formula	space group	lab value	method	remark	result
orthorhombic Rb2CrCl5·H2O	Pnma	-	r²SCAN+U	-	Neel temperature 1.8 K; mean field temperature 2.4 K; Curie Weiss temperature -3.0 K; magnon bandwidth 0.46 meV; fastest magnon speed 0.34 km/s; slowest magnon speed 0.18 km/s
BaInMoF6	P-3	-	r²SCAN+U	Some of its fitted couplings may be false, so none of these values can be relied on	Neel temperature 0.92 K; mean field temperature 1.1 K; Curie Weiss temperature -0.28 K; magnon bandwidth 0.23 meV; fastest magnon speed 0.091 km/s; slowest magnon speed 0.08 km/s
NiV2O6	C2/m	NiV2O6 (P-1): Néel temperature 16.4 K, Curie-Weiss temperature 6.8 K (for Ni, from a Curie–Weiss fit, on a polycrystal)	r²SCAN+U	-	Neel temperature 8.2 K; mean field temperature 13 K; Curie Weiss temperature 11 K; magnon bandwidth 6.1 meV; fastest magnon speed 0.49 km/s; slowest magnon speed 0.30 km/s
Ag2NiGaF7 weberite	-	-	r²SCAN+U	-	Neel temperature 14 K; mean field temperature 30 K; Curie Weiss temperature -30 K; magnon bandwidth 7.9 meV; fastest magnon speed 4.0 km/s; slowest magnon speed 1.7 km/s
rhombohedral Cr2 In1 O6 V1	R3	-	r²SCAN+U	-	Neel temperature 47 K; mean field temperature 90 K; Curie Weiss temperature 36 K
hexagonal Fe1 N2 W1	P63/mmc	-	r²SCAN	-	Neel temperature 487 K; mean field temperature 697 K; Curie Weiss temperature 452 K; magnon bandwidth 133 meV; fastest magnon speed 14 km/s; slowest magnon speed 10 km/s
orthorhombic O2 Pt1 Rb3	Pnnm	-	r²SCAN+rVV10	-	Neel temperature 1.4 K; mean field temperature 3.8 K; Curie Weiss temperature -0.82 K; magnon bandwidth 2.1 meV; fastest magnon speed 1.2 km/s
CaIrO3-type NaCoF3	-	NaCoF3 (Pnma): Néel temperature 74 K (approximate, neutron diffraction), Curie-Weiss temperature -207 K	r²SCAN+U	-	Neel temperature 24 K; mean field temperature 53 K; Curie Weiss temperature -19 K; magnon bandwidth 12 meV; fastest magnon speed 3.5 km/s; slowest magnon speed 0.36 km/s